Calculations on L21 FeCo₂Si with mTASK yield an electronic DOS in a window of about ±0.4 eV centered on the Fermi energy of 0.147 states/eV per atom, a spin polarisation of the electronic states near the Fermi level of 78.59 % and a largest atomic spin magnetic moment of 3.185 μB. Experimentally, FeCo2Si (Fm-3m) has an ordered moment of 2.6 μB (L2_1 full Heusler, for Fe, 300 K, XMCD at L2).

With DFT (LDA), we obtain for a neutral Ag monovacancy (site 4 of 5) in In₃CuAg₁₂ (space group P4/mmm) (32-atom simulation cell) an electronic DOS in a window of about ±0.4 eV centered on the Fermi energy of 0.312 states/eV per atom.

With BEEF-vdW, we obtain for a neutral Co monovacancy (next to 8 Co and 4 Pd) in PdCo₃ (space group P4/mmm) (32-atom simulation cell) an electronic DOS in a window of about ±0.4 eV centered on the Fermi energy of 1.147 states/eV per atom, a spin polarisation of the electronic states near the Fermi level of -72.62 %, a total magnetization of the cell of 42.37 μB and a largest atomic spin magnetic moment of 1.837 μB.

Calculations on Cu₄AuAgI₄Br₄ (space group Imm2) with BLYP yield an electronic DOS in a window of about ±0.4 eV centered on the Fermi energy of 0.781 states/eV per atom.

Calculations on a neutral Se vacancy in Ta3WS6Se2 (space group Imm2) (24-atom cell) with HISS yield an electronic DOS in a window of about ±0.4 eV centered on the Fermi energy of 0.256 states/eV per atom.

Calculations on Au substituting for Zn in Ca2Mg3Zn (space group R-3m) (1 in 4) with DFT (LDA) yield an electronic DOS in a window of about ±0.4 eV centered on the Fermi energy of 0.657 states/eV per atom.

With DFT-HSE06, we obtain for a neutral N vacancy (next to 3 Ta, 1 Ti and 2 Zr) in ZrTiTa2N4 (space group Pmm2) (32-atom cell) an electronic DOS in a window of about ±0.4 eV centered on the Fermi energy of 0.280 states/eV per atom.

Calculations on Pt₂GeSi₂ (space group P1̄) with r2SCAN+D3(BJ) yield an electronic DOS in a window of about ±0.4 eV centered on the Fermi energy of 0.291 states/eV per atom.